Simulation summary

ordered Sr0.25Ca0.75Si2 [C222] (uniaxial strain ε = -3.6% along [010]) was studied in GGA-PBEsol, where its mean atomic volume equals 20.5 A^3/atom.
hcp lanthanum metal was studied in GGA-PBE, where its mean atomic volume equals 37.7 A^3/atom. Experiment gives La (Fm-3m) a volume of 37.30 Å³/atom (diffraction).
wurtzite MgO [P63mc] was studied in GGA-PBEsol, where its mean atomic volume equals 11.8 A^3/atom. Experimentally, MgO (Fm-3m) has a volume of 9.31 Å³/atom (296 K, diffraction).
Within PBE+D3(BJ), WSSe [P-3m1] (ordered P-3m1 structure with 0% unlike-atom pairs) is found to have a mean atomic volume of 18.6 A^3/atom.
carbon (C) [Fd-3m] (4 GPa) was studied in GGA-PBEsol, where its mean atomic volume equals 5.6 A^3/atom. Measurements on C (Fd-3m) at ambient pressure find a volume of 5.67 Å³/atom (diffraction).
TaWN2 [Imm2] was studied in GGA-PBE, where its mean atomic volume equals 10.6 A^3/atom.
Hf3NbO8 [Pmm2] was studied in MACE-MPA-0 (machine-learned potential), where its mean atomic volume equals 11.2 A^3/atom.
Within PET-OMAD-S+D3(BJ) (machine-learned potential), ordered Cd0.5Zn0.5F2 [Cmmm] is found to have a mean atomic volume of 13.2 A^3/atom.
ScPb2SbS6 [Fm-3m] was studied in GGA-PBEsol, where its mean atomic volume equals 23.3 A^3/atom.
Within MACE-MPA-0 (machine-learned potential), HfZrO4 [Pmmn] is found to have a mean atomic volume of 11.5 A^3/atom.
orthorhombic iron tetraboride was studied in r²SCAN, where its mean atomic volume equals 7.1 A^3/atom. In the lab, it shows a volume of 7.28 Å³/atom (diffraction).
Within Stillinger-Weber (force field), CdZnTe2 [P3m1] is found to have a mean atomic volume of 31.0 A^3/atom.
Within MACE-MPA-0 (machine-learned potential), ordered Ga0.125Al0.875 [Cmmm] is found to have a mean atomic volume of 16.6 A^3/atom.
LiBaV2O6 [P4/mmm] was studied in PBE+U, where its mean atomic volume equals 11.6 A^3/atom.
ScGaAlN3 [Imm2] (+1% biaxial strain in the (001) plane) was studied in PET-MAD-S 1.6+D3(BJ) (machine-learned potential), where its mean atomic volume equals 9.7 A^3/atom.
Within GGA-PBEsol, thorium monosilicide (ThSi) [P63/mmc] (uniaxial strain ε = -3% along [0001]) is found to have a mean atomic volume of 31.9 A^3/atom. In the lab, unstrained ThSi (Pnma) shows a volume of 24.08 Å³/atom (diffraction).